First-principles data

Within revTPSS, tetragonal sodium fluoride NaF5 (I41/amd, #141) (at 20 GPa) is found to have a cell volume per atom of 9.9 Å³/atom.

tetragonal strontium ruthenium sulfide Sr2RuS4 (I4/mmm, #139) (at 1 GPa) was studied in vdW-DF-cx, where its cell volume per atom equals 22.0 Å³/atom.

Within GGA-PBEsol, Mn3CP (Cmcm) is found to have a heat of formation of -0.34 eV per atom.

Within r²SCAN-L, cubic Ba4Pt intermetallic (Pm-3m, #221) (+1.5% biaxial strain in the (001) plane) is found to have a DOS within ~0.2 eV of EF of 0.799 states/eV per atom.

orthorhombic scandium copper oxide Sc3CuO (Cmcm, #63) (+2% uniaxial strain along [100], other dimensions held) was studied in WC, where its DOS within ~0.2 eV of EF equals 0.896 states/eV per atom.

Within GGA-PBEsol, rhombohedral vanadium titanium hafnium nitride V2Ti3Hf2N7 (R3m, #160) is found to have a cell volume per atom of 9.7 Å³/atom.

Within r²SCAN+rVV10, cubic YReNi4 intermetallic (F-43m, #216) is found to have a net spin moment of 0.67 μB per atom.

cubic CoPt7 intermetallic (Fm-3m, #225) (-1% biaxial strain in the (001) plane) was studied in HSE06 (remark: doubtful), where its net spin moment equals 0.61 μB per atom.

SrTaNO2 (Ima2) (-1.5% biaxial strain in the (001) plane) was studied in evGW0@r²SCAN, where its calculated direct gap Eg,dir equals 1.947 eV. In the lab, unstrained SrTaNO2 (perovskite, I4/mcm) shows an optical gap of 2.1 eV (powder, from absorption onset wavelength, diffuse reflectance).

Within r²SCAN, monoclinic barium bismuth tantalum oxide Ba2BiTaO6 (C2/m, #12) (+0.75% uniaxial strain along [001]) is found to have a photon energy at which the absorption coefficient reaches 10 μm⁻¹ of 3.645 eV, a power reflection coefficient at 589 nm of 16.73 %, an index of refraction n for 589 nm light of 2.385, an Im(ñ) at 589 nm of 0.000, an index of refraction n for 193 nm light of 1.892 and an Im(ñ) at 193 nm of 1.520.

HfGeO4 (Cmmm) (-1.2% biaxial strain in the (100) plane) was studied in r²SCANh, where its calculated energy gap equals 3.25 eV.

monoclinic magnesium cadmium mercury telluride Mg2Cd2HgTe5 (Cm, #8) was studied in r²SCAN, where its heat of formation equals -0.68 eV per atom.

tetragonal Au4Ag4Cd intermetallic (I4/mmm, #139) was studied in r²SCAN, where its heat of formation equals -0.11 eV per atom.

cubic calcium niobium sulfide CaNbS3 (Pm-3m, #221) (on the lattice of SrNbS3) was studied in LDA+SOC, where its DOS within ~0.2 eV of EF equals 0.287 states/eV per atom.

Within vdW-DF2, PdSe (P63/mmc) is found to have a heat of formation of -0.23 eV per atom.

chalcopyrite CuBSe2 (-3% biaxial strain in the (001) plane) was studied in vdW-DF-cx, where its calculated direct gap Eg,dir equals 1.729 eV.

tetragonal PdSi3P4 (I-42m, #121) was studied in SG4, where its cell volume per atom equals 17.9 Å³/atom.

Within GGA-PBEsol, GdCoPb5 (P4/mmm) is found to have a frequency of the lowest Γ-point optical mode (negative values denote imaginary frequencies) of 39.30 1/cm.

Within r²SCAN, monoclinic Sc4BiTeSeS (P2/m, #10) is found to have a heat of formation of -1.51 eV per atom.

triclinic Zn4HgSeTe4 (P1, #1) (+2.4% biaxial strain in the (001) plane) was studied in Stillinger-Weber (force field), where its cell volume per atom equals 28.8 Å³/atom.

Within MVS, rhombohedral SrCaS2O8 (R-3, #148) (-0.8% uniaxial strain along [0001]) is found to have a me* of 0.50 m_e.

Within EAM (force field), tetragonal Ti3Cu4 intermetallic (I4/mmm, #139) (-2.4% biaxial strain in the (001) plane) (remark: doubtful: it relaxed to a cell whose proportions differ from the given one's by over 8%) is found to have a cell volume per atom of 14.3 Å³/atom. Experiment gives unstrained Ti3Cu4 (I4/mmm) a volume of 13.86 Å³/atom (diffraction).

Within r²SCAN, hexagonal YTiZr6 intermetallic (P-6m2, #187) is found to have a DOS within ~0.2 eV of EF of 0.706 states/eV per atom.

rhombohedral Sc2Fe3Ir intermetallic (R-3m, #166) (spins up-up-down) was studied in HSE06, where its highest spin moment of any atom equals 2.919 μ_B.